DFT results

When Ga3InO6 (R32) is calculated with HSE06@PBE, the theoretical bandgap energy is 3.8 eV. Measurements on In0.5Ga1.5O3 (alloy, monoclinic beta-Ga2O3 type (dominant), C2/m) find a band gap of 4.55 eV (film).

We ran PBE+D3(BJ) on 4H-SiC (P63mc) (started as P63mc (form 1)) and found that its E_f is -0.3 eV/atom. Experimentally, SiC (P63mc) has a formation enthalpy of -66.6 kJ/mol (4H).

When AuRbO2 (Cmcm) is calculated with HSE06@PBE, the theoretical minimum direct band gap is 3.803 eV.

We ran LDA on NiPdPt2Co2 (C2/m) and found that its density of states within about 0.2 eV of the Fermi energy is 1.128 states/eV per atom, its spin polarization near the Fermi level is -58.86 % and its largest local spin magnetic moment μ_spin is 1.971 μB.

We ran SevenNet-l3i5 (machine-learned potential) on tetragonal Ru2Sr3O7 (under uniaxial strain of -2.25% in the [110] direction, other dimensions fixed) and found that its E(ε) − E(0) is 4.031 meV/atom and its uniaxial tensile stress (negative in compression) is -4.239 GPa.

When Al2CuTi (P4/mmm) (same cell size and shape as CoCuAl2) is calculated with PBEsol, the C13 is 230.2 GPa, the C33 is 319.8 GPa, the C44 is 181.5 GPa, the direction-averaged Drude plasma frequency is 5.584 eV, the Drude plasma frequency for light polarized in the basal plane is 4.749 eV and the Drude plasma frequency for light polarized along c is 6.960 eV.

We ran LDA+U on LiBaScTeO6 (F-43m) and found that its harmonic average of the effective mass of holes over crystal directions is 0.906 m₀.

When BaCaTi2O6 (P4/mmm) (-1.6% biaxial strain in the (110) plane) is calculated with SevenNet-l3i5+D3(BJ) (machine-learned potential), the V/N is 12 Å³/atom.

We ran PBE on Cr13Y3B2 (P6/mmm) and found that its total magnetic moment per atom is 0.0 μ_B/atom.

When a 2D slab of Sc2Sb2Se3Te3 is calculated with PBEsol, the mean distance to the closest neighbouring atom is 2.755 Å, the height difference Δz between the highest and lowest atoms is 6.852 Å, the length of lattice vector a is 3.990 Å, the cell length b is 7.118 Å and the average of the 6 shortest interatomic distances from the Sc site is 2.819 Å.

We ran r2SCAN on CrMnAg2F7 (Imma) and found that its total magnetic moment per atom is 0.7 μ_B/atom.

When a 2D slab of Sn3GeS8 is calculated with HSE06, the theoretical minimum direct band gap is 2.123 eV.

We ran PBE on CrWGe2Si2 (Amm2) ((100) in-plane biaxial strain of +2%) and found that its length of lattice vector a is 4.537 Å, its cell length b is 4.665 Å, its unit-cell edge length c is 8.120 Å, its mass density is 8.450 g cm⁻³, its mean distance to the closest neighbouring atom is 2.598 Å and its smallest first-neighbour distance of tungsten is 2.593 Å.

When WO3 (P-421m) is calculated with PBE (remark: doubtful), the electron effective mass is 0.36 m₀. When WO3 (P21/c) is measured, the electron mass is 0.9 m_e (298 K, approximate value).

We ran PBE on Na2TaNbO6 (R-3) (remark: doubtful: it includes the strain energy of another functional's geometry) and found that its E_f is -2.6 eV/atom.

We ran PBEsol on rutile SnO2 ((110) in-plane biaxial strain of +2.4%) and found that its E(ε) − E(0) is 20.71 meV/atom and its ⟨σ∥⟩ (tension positive) is 10.78 GPa.